Within rVV10, SrIn2As2 (space group P63/mmc) is found to have a polycrystalline shear modulus G of 26.7 GPa, an E_iso of 66.2 GPa, an isotropic Poisson's ratio of 0.242, a single-crystal elastic constant C11 of 80.6 GPa, a single-crystal elastic constant C12 of 23.2 GPa and a single-crystal elastic constant C13 of 24.6 GPa.

Within HSE06+D3, rock-salt HfN is found to have a polycrystalline shear modulus G of 183 GPa, an E_iso of 458 GPa, an isotropic Poisson's ratio of 0.251, a single-crystal elastic constant C11 of 684 GPa, a single-crystal elastic constant C12 of 117 GPa and a single-crystal elastic constant C13 of 117 GPa. Experimentally, it has a shear modulus of 202 GPa (cubic), a Young's modulus of 530 GPa (fcc), a Poisson's ratio of 0.28 (sound velocity), a C11 of 679 GPa (295 K, neutron scattering) and a C12 of 119 GPa (295 K, neutron scattering).

Be2C (space group Fm-3m) was studied in revPBE, where its polycrystalline shear modulus G equals 223 GPa, its E_iso equals 484 GPa, its isotropic Poisson's ratio equals 0.0869, its single-crystal elastic constant C11 equals 558 GPa, its single-crystal elastic constant C12 equals 14.2 GPa and its single-crystal elastic constant C13 equals 14.2 GPa. Measurements on it find a Young's modulus of 314.4 GPa (CaF2 type) and a Poisson's ratio of 0.1.

antigorite m = 17 (Mg₄₈Si₃₄O₁₄₇H₆₂) was studied in PBE, where its polycrystalline shear modulus G equals 36.3 GPa, its E_iso equals 89.9 GPa, its isotropic Poisson's ratio equals 0.239, its single-crystal elastic constant C11 equals 62.2 GPa, its single-crystal elastic constant C12 equals 11.0 GPa and its single-crystal elastic constant C13 equals 13.3 GPa.

Within HSE06, Al₂Ca₃Si₃O₁₂ garnet is found to have a polycrystalline shear modulus G of 107 GPa, an E_iso of 264 GPa, an isotropic Poisson's ratio of 0.237, a single-crystal elastic constant C11 of 318 GPa, a single-crystal elastic constant C12 of 92.3 GPa and a single-crystal elastic constant C13 of 92.3 GPa. As measured, it has a shear modulus of 107 GPa (cubic garnet, single crystal, resonant ultrasound spectroscopy), a Poisson's ratio of 0.234 (295 K, Voigt-Reuss-Hill average of measured elastic constants), a C11 of 321.7 GPa (grossular, garnet, single crystal, 298 K, 99 mol% grossular) and a C12 of 91 GPa (295 K, Brillouin scattering).

Within PBEsol, 1T-VSe₂ is found to have a polycrystalline shear modulus G of 27.2 GPa, an E_iso of 65.5 GPa, an isotropic Poisson's ratio of 0.206, a single-crystal elastic constant C11 of 144 GPa, a single-crystal elastic constant C12 of 28.2 GPa and a single-crystal elastic constant C13 of 15.7 GPa.

Within r²SCAN+D4, FeOCl (space group Pmmn, No. 59) is found to have a polycrystalline shear modulus G of 26.1 GPa, an E_iso of 64.5 GPa, an isotropic Poisson's ratio of 0.237, a single-crystal elastic constant C11 of 151 GPa, a single-crystal elastic constant C12 of 55.8 GPa and a single-crystal elastic constant C13 of 13.3 GPa.

Within rVV10, fcc Pt is found to have a polycrystalline shear modulus G of 45.6 GPa, an E_iso of 128 GPa, an isotropic Poisson's ratio of 0.406, a single-crystal elastic constant C11 of 278 GPa, a single-crystal elastic constant C12 of 203 GPa and a single-crystal elastic constant C13 of 203 GPa. Measurements on it find a shear modulus of 64.2 GPa (pure, drawn), a Young's modulus of 167 GPa (293 K), a Poisson's ratio of 0.39 (298 K), a C11 of 346.7 GPa (single crystal, 300 K) and a C12 of 251 GPa (cubic, single crystal, 298 K).

Nb2CAs MAX phase (space group P63/mmc) was studied in AM05, where its polycrystalline shear modulus G equals 129 GPa, its E_iso equals 324 GPa, its isotropic Poisson's ratio equals 0.259, its single-crystal elastic constant C11 equals 355 GPa, its single-crystal elastic constant C12 equals 116 GPa and its single-crystal elastic constant C13 equals 183 GPa.

Within r²SCAN+D3, Cs2CuCl4 (space group Pnma) is found to have a polycrystalline shear modulus G of 5.70 GPa, an E_iso of 15.2 GPa, an isotropic Poisson's ratio of 0.337, a single-crystal elastic constant C11 of 27.4 GPa, a single-crystal elastic constant C12 of 7.2 GPa and a single-crystal elastic constant C13 of 12.0 GPa.

Within r²SCANh, rock-salt KI is found to have a polycrystalline shear modulus G of 6.63 GPa, an E_iso of 16.9 GPa, an isotropic Poisson's ratio of 0.272, a single-crystal elastic constant C11 of 30.2 GPa, a single-crystal elastic constant C12 of 3.4 GPa and a single-crystal elastic constant C13 of 3.4 GPa. Experiment gives it a shear modulus of 5.97 GPa (rock salt, single crystal, 295 K, Hill average of single-crystal constants, ultrasonic pulse), a Young's modulus of 14 GPa, a Poisson's ratio of 0.282 (298 K, adiabatic, Hill average of single-crystal elastic constants, ultrasonic), a C11 of 26.7 GPa (single crystal, 293 K, ultrasonic) and a C12 of 4.3 GPa (adiabatic).

rhombohedral LaAlO3 (space group R-3c) was studied in r²SCAN+D3, where its polycrystalline shear modulus G equals 114 GPa, its E_iso equals 288 GPa, its isotropic Poisson's ratio equals 0.266, its single-crystal elastic constant C11 equals 362 GPa, its single-crystal elastic constant C12 equals 140 GPa and its single-crystal elastic constant C13 equals 106 GPa. Experimentally, it has a C11 of 337 GPa (Brillouin scattering and ultrasound), a C12 of 151 GPa (Brillouin scattering and ultrasound) and a C13 of 93 GPa (Brillouin scattering and ultrasound).

rhombohedral B₄C (space group R3̄m, No. 166) was studied in BLYP, where its polycrystalline shear modulus G equals 185 GPa, its E_iso equals 431 GPa, its isotropic Poisson's ratio equals 0.166, its single-crystal elastic constant C11 equals 490 GPa, its single-crystal elastic constant C12 equals 90.1 GPa and its single-crystal elastic constant C13 equals 63.4 GPa. In experiments on B4C (R-3m), the shear modulus is 187 GPa (ceramic), the Young's modulus is 445 GPa and the Poisson's ratio is 0.17 (298 K).

Within rVV10, Mo₂N (space group I4₁/amd, No. 141) is found to have a polycrystalline shear modulus G of 82.4 GPa, an E_iso of 225 GPa, an isotropic Poisson's ratio of 0.369, a single-crystal elastic constant C11 of 510 GPa, a single-crystal elastic constant C12 of 138 GPa and a single-crystal elastic constant C13 of 230 GPa. As measured, Mo2N (fcc, Fm-3m) has a Young's modulus of 401 GPa (film, nanoindentation).

Within PBE0, rock-salt MgO is found to have a polycrystalline shear modulus G of 133 GPa, an E_iso of 314 GPa, an isotropic Poisson's ratio of 0.186, a single-crystal elastic constant C11 of 306 GPa, a single-crystal elastic constant C12 of 97.5 GPa and a single-crystal elastic constant C13 of 97.5 GPa. As measured, MgO (Fm-3m) has a shear modulus of 129 GPa (treated as isotropic solid), a Young's modulus of 300 GPa (rock-salt), a Poisson's ratio of 0.175 (cubic, 293 K, polycrystal average from single-crystal data), a C11 of 297.08 GPa (single crystal, 298 K) and a C12 of 93 GPa (cubic).

diamond cubic Si (space group Fd3̄m, No. 227) was studied in PBEsol, where its polycrystalline shear modulus G equals 61.4 GPa, its E_iso equals 151 GPa, its isotropic Poisson's ratio equals 0.231, its single-crystal elastic constant C11 equals 156 GPa, its single-crystal elastic constant C12 equals 62.4 GPa and its single-crystal elastic constant C13 equals 62.4 GPa. Measurements on Si (Fd-3m) find a shear modulus of 68.1 GPa (Voigt average of single-crystal constants), a Young's modulus of 160 GPa (diamond), a Poisson's ratio of 0.23 (polycrystal), a C11 of 165 GPa (diamond, Brillouin scattering of the LA mode), a C12 of 63.94 GPa (300 K) and a C13 of 67.4 GPa (single crystal, sample axes, axes 1 and 2 not cube axes, laser ultrasonics group velocity).

Within B3LYP, huntite-type GdFe₃B₄O₁₂ is found to have a polycrystalline shear modulus G of 61.0 GPa, an E_iso of 164 GPa, an isotropic Poisson's ratio of 0.341, a single-crystal elastic constant C11 of 324 GPa, a single-crystal elastic constant C12 of 176 GPa and a single-crystal elastic constant C13 of 101 GPa.

NaI (space group Fm3̄m, No. 225) was studied in BLYP, where its polycrystalline shear modulus G equals 7.26 GPa, its E_iso equals 18.4 GPa, its isotropic Poisson's ratio equals 0.266, its single-crystal elastic constant C11 equals 22.6 GPa, its single-crystal elastic constant C12 equals 8.3 GPa and its single-crystal elastic constant C13 equals 8.3 GPa. Measurements on it find a shear modulus of 8.5 GPa (cubic, 293 K, polycrystal average from single-crystal data), a Young's modulus of 22 GPa, a Poisson's ratio of 0.25 (298.15 K), a C11 of 30.1 GPa (at 300 K, on a single crystal) and a C12 of 8.8 GPa (295 K).

Within MS2, BiAgCs₂Cl₆ double perovskite (space group Fm3̄m, No. 225) is found to have a polycrystalline shear modulus G of 9.66 GPa, an E_iso of 25.9 GPa, an isotropic Poisson's ratio of 0.342, a single-crystal elastic constant C11 of 43.4 GPa, a single-crystal elastic constant C12 of 19.3 GPa and a single-crystal elastic constant C13 of 19.3 GPa. As measured, BiAgCs2Cl6 (Fm-3m) has a C11 of 42.8 GPa (single crystal, 293 K, Brillouin light scattering) and a C12 of 21.2 GPa (single crystal, 293 K, Brillouin light scattering).

Within HSE06, CaGeO₃ perovskite (space group Pnma, No. 62) is found to have a polycrystalline shear modulus G of 117 GPa, an E_iso of 294 GPa, an isotropic Poisson's ratio of 0.256, a single-crystal elastic constant C11 of 344 GPa, a single-crystal elastic constant C12 of 130 GPa and a single-crystal elastic constant C13 of 113 GPa. Experimentally, it has a shear modulus of 109.5 GPa (ultrasonic interferometry with synchrotron X-rays).

Within r²SCAN+D4, LiIn (space group Fd-3m) is found to have a polycrystalline shear modulus G of 20.7 GPa, an E_iso of 53.1 GPa, an isotropic Poisson's ratio of 0.283, a single-crystal elastic constant C11 of 51.1 GPa, a single-crystal elastic constant C12 of 35.6 GPa and a single-crystal elastic constant C13 of 35.6 GPa. Experimentally, LiIn (Fd-3m) has a C11 of 55.89 GPa (single crystal, 293 K, ultrasonic) and a C12 of 41.69 GPa (single crystal, 293 K, ultrasonic).

Within PBE+D3, zircon-type VErO₄ is found to have a polycrystalline shear modulus G of 53.1 GPa, an E_iso of 142 GPa, an isotropic Poisson's ratio of 0.333, a single-crystal elastic constant C11 of 259 GPa, a single-crystal elastic constant C12 of 52.3 GPa and a single-crystal elastic constant C13 of 88.1 GPa. Experimentally, it has a C11 of 256.6 GPa (Brillouin scattering), a C12 of 53 GPa (Brillouin scattering) and a C13 of 79 GPa (Brillouin scattering).

Within SCAN, α-Cr₂O₃ is found to have a polycrystalline shear modulus G of 124 GPa, an E_iso of 317 GPa, an isotropic Poisson's ratio of 0.279, a single-crystal elastic constant C11 of 379 GPa, a single-crystal elastic constant C12 of 152 GPa and a single-crystal elastic constant C13 of 181 GPa. As measured, it has a shear modulus of 123.2 GPa (eskolaite, single crystal, 298 K, isotropic average), a Young's modulus of 276 GPa (probably elevated), a Poisson's ratio of 0.266 (isotropic average of measured elastic constants), a C11 of 374 GPa (eskolaite, 298 K), a C12 of 148 GPa (single crystal) and a C13 of 175 GPa (eskolaite, 298 K).

Within RPBE, chalcopyrite AlCuS₂ is found to have a polycrystalline shear modulus G of 34.3 GPa, an E_iso of 88.7 GPa, an isotropic Poisson's ratio of 0.293, a single-crystal elastic constant C11 of 98.7 GPa, a single-crystal elastic constant C12 of 54.5 GPa and a single-crystal elastic constant C13 of 58.1 GPa.